First-principles data

Calculations on EuSc2O4 in Pnma with PBE+U yield a cell volume per atom of 12.8 A^3/atom.
With PBE, we obtain for HfZr2NbO8 in Pmm2 (+2.4% biaxial strain in the (001) plane) a cell volume per atom of 11.7 A^3/atom.
With rev-vdW-DF2, we obtain for Pb5Ge3O8 in Cm (-2% biaxial strain in the (010) plane) a cell volume per atom of 17.2 A^3/atom.
Calculations on ordered In0.5Ga0.5AlO3 in R3 with SevenNet-l3i5+D3(BJ) (machine-learned potential) yield a cell volume per atom of 9.9 A^3/atom.
With LDA, we obtain for ordered W0.5Mo0.5Te2 in P-6m2 a cell volume per atom of 23.8 A^3/atom.
Calculations on GeSi5N8 in I-4 with PBE yield a cell volume per atom of 10.1 A^3/atom.
With PBE, we obtain for perovskite Ti3AlC (at 4 GPa) a cell volume per atom of 14.3 A^3/atom.
Calculations on SrTi2GeO6 in P4/mmm (at 2 GPa) with PBEsol yield a cell volume per atom of 11.4 A^3/atom.
With MACE-MPA-0 (machine-learned potential), we obtain for Sn2Ge7C3 in P3m1 a cell volume per atom of 19.3 A^3/atom.
Calculations on arsenopyrite-type OsAsS with PBEsol yield a cell volume per atom of 16.2 A^3/atom.
With rigid-ion Morse (force field), we obtain for stishovite (SiO2) in P42/mnm (at 2.5 GPa) a cell volume per atom of 8.3 A^3/atom. As measured, SiO2 (P42/mnm) at ambient pressure has a volume of 7.75 Å³/atom (diffraction).
Calculations on K4ZnBiAs in R3m (-0.5% biaxial strain in the (10-10) plane) with PET-OMAD-S (machine-learned potential) yield a cell volume per atom of 39.2 A^3/atom.
Calculations on monoclinic TiO with PBEsol yield a cell volume per atom of 10.4 A^3/atom. Experimentally, it has a volume of 10.80 Å³/atom (diffraction).
With PBE+U, we obtain for Ti4V2Ag3O13 in C2/m a cell volume per atom of 12.0 A^3/atom.
With GFN1-xTB (tight binding), we obtain for ordered Ge0.75Sn0.25 in P-4m2 (-1% biaxial strain in the (100) plane) a cell volume per atom of 25.8 A^3/atom.
With PET-OMat-S (machine-learned potential), we obtain for greenockite (CdS) a cell volume per atom of 26.2 A^3/atom. In experiments on it, the volume is 25.12 Å³/atom (diffraction).